Computed values

In experiments on unstrained MoSe2 (2H, P63/mmc), the band gap is 1.1 eV (bulk, indirect).
Task: estimate the vdW-DF2 result for MoSe2 [C2/m] (+2.25% biaxial strain in the (100) plane, other dimensions held).
Answer: calculated VBM–CBM gap 0.00 eV

Q: What does hybrid DFT (HSE06) give for Ga₄Al₂PSb₅ [P3m1] (+2.25% uniaxial strain along [1-100])?
A: The calculated minimum vertical band gap is 0.262 eV.

Q: What does DFT (r2SCAN) give for CdScAlSe2Te2 [C2]?
A: The calculated VBM–CBM gap is 1.44 eV.

In experiments on C3H7NO2 (P-1) at ambient pressure, the volume is 9.91 Å³/atom (diffraction).
Task: estimate the HSE06+D3 result for C₃H₇NO₂ [P1̄] (at 1 GPa).
Answer: atomic volume 8.3 Å^3/atom

Task: estimate the DFT (r2SCAN) result for NaCuIn₂Se₄ [I4̄2m].
Answer: reciprocal of the direction-averaged inverse hole effective mass 0.329 m₀

Task: estimate the SCAN result for Ta4NbMo5 [P4/mmm] (remark: doubtful: it includes the strain energy of another functional's geometry).
Answer: heat of formation -0.19 eV per atom

Q: What does DFT (PBEsol) give for ScTi₂B₆ [P6/mmm]?
A: The atomic volume is 8.8 Å^3/atom.

Task: estimate the DFT (r2SCAN) result for Y₃InS₆ [Cmc2₁] (remark: doubtful).
Answer: reciprocal of the direction-averaged inverse hole effective mass 0.691 m₀

Q: What does MACE-MPA-0 (machine-learned potential) give for KNa2AsO4 [I222] (on the lattice of KAg2AsO4)?
A: The shear modulus (VRH average) is 19.33 GPa, the VRH Young's modulus is 48.40 GPa, the Poisson's ratio (Hill) is 0.252, the longitudinal acoustic velocity (polycrystalline average) is 4.547 km/s, the vt (polycrystal) is 2.618 km/s and the θD^el is 340.1 K.

Task: estimate the rev-vdW-DF2 result for carbon disulfide [Cmce] (at 0.5 GPa).
Answer: calculated VBM–CBM gap 2.66 eV

Q: What does DFT (PBEsol) give for La2YCu3O6 [C2/m]?
A: The atomic volume is 16.8 Å^3/atom.

Q: What does SevenNet-l3i5 (machine-learned potential) give for V₃B₂ [P4/mbm] (+1.6% biaxial strain in the (001) plane)?
A: The strain energy is 6.751 meV per atom and the half-trace of the in-plane stress tensor (compression negative) is 6.782 GPa.